Simulation summary

Compound; Symmetry; System; experiment; Method; Remark; Result
Pb2ZrTiO6; #123; -; -; evGW0@PBEsol; -; "theoretical lowest direct band-gap energy E_dir 2.801 eV; median optical excitation energy 7.006 eV"
ordered Zr0.5Ti0.5S2; #10; +3% isotropic strain within the (100) plane; -; r²SCAN+D3(BJ); -; theoretical lowest direct band-gap energy E_dir 0.626 eV
BaSr3SeTe3; #38; -; -; TPSSh; -; theoretical lowest direct band-gap energy E_dir 2.335 eV
Kr; P63/mmc; -; Kr (Fm-3m): band gap 11.6 eV (exciton series limit in absorption and reflection); HSE06+D3; -; "theoretical lowest direct band-gap energy E_dir 8.646 eV; median optical excitation energy 14.33 eV"
C14H12N2S4; P-1; at 8 GPa; -; HISS; -; theoretical lowest direct band-gap energy E_dir 1.458 eV
Ga4B3N7; #160; -; -; HSE06; -; "theoretical lowest direct band-gap energy E_dir 4.049 eV; hole eff. mass (directional harmonic avg.) 0.544 m_0"
Sr2Ca2SiGe; Imma; -3% biaxial strain in the (001) plane; -; HSE06; -; "theoretical lowest direct band-gap energy E_dir 0.805 eV; E_strained − E_unstrained 10.25 meV/atom; average in-plane stress (tensile positive) -1.784 GPa"
GaAl4N5; I4/m; -; -; DD-r²SCANH; -; theoretical lowest direct band-gap energy E_dir 5.963 eV
SiClF3; #36; under 3 GPa pressure; -; MS0; -; theoretical lowest direct band-gap energy E_dir 7.373 eV
C6H2B2Cl2S4; #2; under 2 GPa pressure; -; HSE06+D3; -; theoretical lowest direct band-gap energy E_dir 3.753 eV
C7H7BrN2S; P-1; at 2 GPa; -; HSE06+D3; -; theoretical lowest direct band-gap energy E_dir 4.312 eV
Mg3Zn3S2Se4; #156; -; -; RS-DDH; -; theoretical lowest direct band-gap energy E_dir 3.049 eV
GaAl5As4Sb2; #156; -; -; HSE06; -; theoretical lowest direct band-gap energy E_dir 0.576 eV
RbAu2PSe4; I222; +1.5% biaxial strain in the (001) plane; -; r²SCAN+SOC; -; theoretical lowest direct band-gap energy E_dir 1.392 eV
Cd4Te2SSe; #8; -; -; PBEsol; -; theoretical lowest direct band-gap energy E_dir 0.400 eV
CH7N7O4; #7; -3% isotropic strain within the (001) plane; -; HISS; -; theoretical lowest direct band-gap energy E_dir 4.267 eV
C18H14O2Se2; P-1; +3% biaxial strain in the (001) plane; -; r²SCAN+D3(BJ); -; theoretical lowest direct band-gap energy E_dir 1.122 eV
HfSnSe4; #164; +1% isotropic strain within the (0001) plane; -; GW (G0W0 from PBE); -; theoretical lowest direct band-gap energy E_dir 1.627 eV
Pb3O4; #55; under 9 GPa pressure; -; r2SCAN; -; theoretical lowest direct band-gap energy E_dir 1.257 eV
bismuthinite (Bi2S3); Pnma; -1.5% biaxial strain in the (100) plane; Bi2S3 (Pnma): smallest direct gap 1.7 eV (electrodeposited film); rev-vdW-DF2; -; theoretical lowest direct band-gap energy E_dir 1.277 eV
chalcopyrite AgAlS2; -; shear strain of +3% between the [110] and [001] directions; unstrained AgAlS2 (chalcopyrite, I-42d): band gap 3.13 eV; DD-RSH-CAM; doubtful: differences from other cells or methods may come from unequal k-meshes, smearings or other settings; theoretical lowest direct band-gap energy E_dir 3.673 eV
ZnGa2S4; Fd-3m; -; -; HSE12; -; theoretical lowest direct band-gap energy E_dir 2.848 eV
tetragonal YSF; -; -; -; HSE06; -; "theoretical lowest direct band-gap energy E_dir 2.162 eV; median optical excitation energy 7.184 eV"
Ta2O5; Cmmm; +5.4% shear strain between [001] and [100]; unstrained Ta2O5 (Amm2): band gap 4.0 eV (powder, diffuse reflectance); r²SCAN+rVV10; -; theoretical lowest direct band-gap energy E_dir 3.171 eV
rosiaite-type PbSb2O6; -; under 7.5 GPa pressure; -; HSE06@PBE; -; theoretical lowest direct band-gap energy E_dir 3.508 eV
C7H4Cl2O; P21; -; -; HSE06+D3(BJ); -; theoretical lowest direct band-gap energy E_dir 3.715 eV
KRbCd2Co2Cl12; C2; -; -; r2SCAN; -; theoretical lowest direct band-gap energy E_dir 2.009 eV
Sr2SnH8; #12; -; -; HSE06; -; "theoretical lowest direct band-gap energy E_dir 3.572 eV; hole eff. mass (directional harmonic avg.) 4.472 m_0; median optical excitation energy 7.406 eV"
In7GaSe4S4; #156; -; -; HSE06+D3; -; theoretical lowest direct band-gap energy E_dir 1.458 eV
AgBC4N4; #215; under 6 GPa pressure; -; HSE06; -; theoretical lowest direct band-gap energy E_dir 5.944 eV
K3SbO4; #218; (001) biaxial strain, ε_∥ = -4.5%, ε_⊥ = 0; -; PBEsol; -; theoretical lowest direct band-gap energy E_dir 2.874 eV
C7H13Cl2N; #19; -; -; HISS; -; theoretical lowest direct band-gap energy E_dir 7.209 eV